First-principles data

* MnFe₃Sn₄ in R3, rhombohedral: PET-OMat-S (machine-learned potential) average volume per atom 17 Å3/atom
* zinc blende ZnS: PET-OMAD-S (machine-learned potential) average volume per atom 19 Å3/atom; vs lab value: volume 19.78 Å³/atom (diffraction)
* Zr₇W₆O₃₀ in P3, trigonal: MACE-MPA-0 (machine-learned potential) average volume per atom 15 Å3/atom
* C₆H₁₁NSe₅ in P1, triclinic, at 4 gigapascals: CHGNet 0.3.0+D3(BJ) (machine-learned potential) average volume per atom 10 Å3/atom
* AgYF₄ in P4/mmm, tetragonal: PBEsol average volume per atom 14 Å3/atom
* Fe3Co3PdNi5 in Pmm2, at 16 GPa: EAM (force field) average volume per atom 11 Å3/atom
* Sr₄PBiS in I4mm, tetragonal, at 2 gigapascals: PBEsol average volume per atom 33 Å3/atom
* K₂N₂Cl in C2/m, monoclinic, uniaxial strain ε = +2.25% along [100]: PET-OMAD-S (machine-learned potential) average volume per atom 24 Å3/atom
* La₈Bi₂Te₄SeS in C2/m, monoclinic: HSE06 average volume per atom 33 Å3/atom
* Nb₂TiN₃ in Immm, orthorhombic, +3% (100) biaxial strain: PBEsol average volume per atom 10 Å3/atom
* W₄Se₅Te₃ in Cm, monoclinic, uniaxial strain ε = +3.6% along [010]: r2SCAN+D3(BJ) average volume per atom 23 Å3/atom
* NiAl₃ in Pmmm, orthorhombic, +1.6% (001) biaxial strain: r²SCAN average volume per atom 14 Å3/atom
* In4NAs2Sb in R3m, -1% uniaxial strain along [0001]: PBEsol average volume per atom 26 Å3/atom
* CaCoGe in P4/nmm, tetragonal, at 6 gigapascals: HSE12s average volume per atom 17 Å3/atom
* ZnNiPd6 in P4/mmm: optPBE-vdW average volume per atom 15 Å3/atom
* Zr₁₂Al₅GaN₆ in P6̄2m, hexagonal: PBEsol average volume per atom 16 Å3/atom
* TaMnPt6 in P4/mmm: r²SCAN average volume per atom 15 Å3/atom
* Zn₂GeVP₄ in I4̄, tetragonal: PBEsol average volume per atom 20 Å3/atom
* VMoP₂ in P6₃/mmc, hexagonal: r²SCAN average volume per atom 14 Å3/atom
* HfVS₂Se₂ in P3̄m1, trigonal: LDA average volume per atom 19 Å3/atom
* ZrTaN₂ in Pmma, orthorhombic: PBEsol average volume per atom 11 Å3/atom
* CaCuZn₂Se₄ in I4̄2m, tetragonal, uniaxial strain ε = +2.4% along [110]: r²SCAN average volume per atom 25 Å3/atom
* SnGa₄S₇ in Pc, monoclinic: PBEsol average volume per atom 23 Å3/atom; vs lab value: volume 22.91 Å³/atom (293 K, diffraction)
* hexagonal WSi₂ in P6₂22, hexagonal: PET-MAD-S 1.6 (machine-learned potential) average volume per atom 13 Å3/atom; vs lab value: WSi2 (I4/mmm): volume 13.48 Å³/atom (diffraction)